DFT results

| formula | space group | system | experiment | method | result |
|---|---|---|---|---|---|
| orthorhombic protactinium niobium oxide PaNbO5 | Pnma | - | - | r2SCAN | formation energy from the elements -3.38 eV per atom |
| AgSrDyS3 | Pnma | temperature: 300 | - | Boltzmann equation in PET-OMat, on a structure that the potential relaxed and DFT didn't | relative coherence contribution to the lattice thermal conductivity at 300 K (BTE, machine-learned potential) 19.00 %; relative contribution of four-phonon processes to the scattering of heat-carrying modes at 300 K, from the Boltzmann transport equation with a machine-learned potential 11.0 %; κ-weighted median phonon MFP (MLIP, BTE, 300 K) 6.4 nm; κph(300 K) along a from Boltzmann transport with a machine-learned force field 0.58 W/m·K; MLIP-based phonon thermal conductivity in the b direction at 300 K from Boltzmann transport theory 1.60 W/m·K; MLIP-based BTE lattice thermal conductivity along c at 300 K 0.57 W/m·K |
| tetragonal tungsten germanide WGe2 | I4/mmm | (101)-oriented surface | - | r2SCAN | work function φ 4.93 eV |
| Sr2LaO3 | Immm | - | - | r²SCAN+rVV10 | minimum plasma energy over polarizations 4.22 eV; ratio of the two largest principal plasma energies (smaller/larger) 0.99; solar absorptance of a flat surface 43 %; visible light transmittance of a film 10 nm thick 92 %; localized surface plasmon resonance quality factor −ε1/ε2 at 633 nm 1.26; reflectivity at 633 nm 50 % |
| beta-As2Te3 | R-3m | (0001)-oriented surface | - | r²SCAN+rVV10 | ionisation energy 5.00 eV |
| orthorhombic Ga | Pnnm | (130)-oriented surface | Ga (Cmce): mean surface energy = 0.77 J/m² (293 K) | PBEsol | specific surface energy 0.44 J/m2 |
| CuPt-ordered In0.5Ga0.5P | R3m | - | - | r2SCAN | formation energy from the elements -0.41 eV per atom |
| monoclinic scandium aluminum oxide ScAlO3 | C2/m | - | ScAlO3 (Pnma): bulk modulus = 218 GPa (isothermal equation of state from diffraction to 5.2 GPa) | r²SCAN, Reuss's bound at 300 K | Reuss bulk modulus KR at 300 K (r2SCAN) 163.9 GPa |